At the r2SCAN+rVV10 level, Zr₃CeSb (#129) shows a mean atomic volume of 26.0 Å3/atom. At the VASP (PBEsol, Makov-Payne) level, Si–VO pair (threefold O site) in polar-phase HfO₂ for Δμ(O) = −2 eV shows a thermal trap depth of the first electron of 1.32 eV, an E_rel (first electron) of 1.33 eV, an optical ionisation energy of the first captured electron of 2.65 eV, an effective correlation energy U of -0.492 eV and a BE of 1.06 eV. According to r2SCAN, the (210) surface plane of PtNiSi (#62) (non-spin-polarized) has a surface energy per unit area of 1.49 J/m2. According to r2SCAN, Au₂Zr₆O (#225) (remark: the magnetic order is undecided) has a magnetization M of 0.21 μ_B/atom. At the r2SCAN+rVV10 level, the (011̄) surface plane of InBeF₅ (#2) (against: InP) shows an ionization energy (IE) calculated with a semilocal XC functional of 11.10 eV and an EA (semi-local DFT) of 4.87 eV. At the r2SCAN level, SnCuY (#186) shows a volumetric mass density of 6.98 g cm⁻³, a decomposition energy (negative if stable) of -73 meV atom⁻¹, an E_coh per atom of 4.42 eV/atom and a DOS at EF of 0.12 per eV per atom. At the r2SCAN level, the (112) surface of CaPtZnSi2 (I4mm) shows a surface energy per unit area of 0.90 J/m2. At the r2SCAN level, TaInS₂ (#187) shows a magnetization M of 0.00 μ_B/atom. According to RPBE, the (11-1) surface of ErNi2B2 (C2/c) has a H adsorption energy (RPBE) of -0.50 eV, a N adsorption energy (RPBE) of -1.23 eV and a RPBE adsorption energy difference E_ads(H) − E_ads(N) of 0.73 eV. At the HSE06 level, potassium palladium(II) chloride (K₂PdCl₄) (#123) shows a theoretical E_gap of 3.09 eV. Measurements on it find an optical gap of 1.83 eV (single crystal, 8 K, optical absorption). According to HSE06, with the vacuum from r2SCAN+rVV10, the (0001) surface plane of calcium tellurite (CaTeO₃) (#148) has an IP_HSE06 of 5.75 eV and an EA (HSE06, most stable surface) of 1.10 eV. According to a fit to the RPA's screening (on r2SCAN's bands), Mg₂Ca₃Sb₂Te₂ (#166) has a screening wave vector of 1.15 Å⁻¹.